We ran r2SCAN on trigonal MnTe2 (manganese ditelluride) [P-3m1, No. 164] and found that its incompressibility is 28 GPa. Experimentally, MnTe2 (Pa-3) has a bulk modulus of 34.6 GPa (high-pressure neutron powder diffraction).
We ran r2SCAN on trigonal NaLuCd2Te4 [P-3m1, No. 164] and found that its volumetric mass density is 5.85 g/cm^3, its energy relative to the most stable decomposition products is 40 meV per atom and its cohesion energy is 3.07 eV atom⁻¹.
When cubic ordered Cs2Si2Te1.5Se3.5 (110) [P2_13, No. 198] is calculated with r²SCAN+rVV10, the γ_surf is 0.20 J m-2.
When orthorhombic Y2InN [Cmcm, No. 63] is calculated with r2SCAN, the incompressibility is 92 GPa.